DFT results

Mo2 W1 in Fmmm by PBE → density of electronic states g(E) within roughly 0.2 eV on either side of the Fermi level 0.579 states/eV per atom, mean magnitude of the group velocity on the Fermi surface 7.118 10⁵ m/s
1T-tin(IV) selenide, +1% isotropic strain within the (0001) plane by PBE+D3(BJ) → volume 25.7 A^3/atom; vs experimental value: unstrained SnSe2 (P-3m1): volume = 25.73 Å³/atom (diffraction)
ordered MgS0.5Te0.5 in P3m1, under biaxial strain of +2% in the (0001) plane, other dimensions fixed by PBEsol → nearest-neighbor distance averaged over all atoms 2.578 Å, shortest Te–X distance (X in the first shell) 2.742 Å, distance from Te to its farthest first-shell neighbor 2.842 Å
quartz-type germanium oxide by GW (G0W0@PBE) → calculated direct band gap 5.797 eV; vs experimental value: band gap = 6.6 eV (hexagonal, quartz type)
lithium bismuthate in R32 by PBEsol → ΔHf -1.29 eV per atom
Co2 Ni1 Si6 in I4/mmm, -1% [100] uniaxial strain by PBE → volume 12.9 A^3/atom
Ru3 Si3 Ta2 V1 in Amm2, using the Zr2VRu3Si3 cell parameters by PBEsol → magnetic moment 0.14 μB/atom
cubic PbTiO3 in Pm-3m, at 8 GPa by PET-OMat-S (machine-learned potential) (remark: without LO-TO splitting) → highest optical phonon frequency at Γ 505 1/cm; vs experimental value: PbTiO3 (tetragonal perovskite, P4mm) at ambient pressure: highest zone-centre phonon = 626.8 cm⁻¹ (ceramic, 300 K, unpolarised Raman)
HfZr2N3 in C2/m, -3% uniaxial strain along [001], other dimensions held by PBEsol → calculated bandgap energy 0.00 eV
cubic potassium tantalum oxide by PBEsol (remark: doubtful) → hole effective mass (harmonic mean over directions) 1.499 mₑ
CuAu-I ordered In0.5Ga0.5As by PET-OMat-S (machine-learned potential) → isotropic aggregate VS 2.358 km/s, elastic Debye temperature θD 261.2 K
ordered Cd0.8Zn0.2Te in Cm, -0.5% isotropic strain within the (001) plane by PBE → calculated direct band gap 0.837 eV; vs experimental value: Cd0.8Zn0.2Te (alloy, F-43m): optical gap = 1.57 eV (300 K, transmission cut-on energy, optical transmission)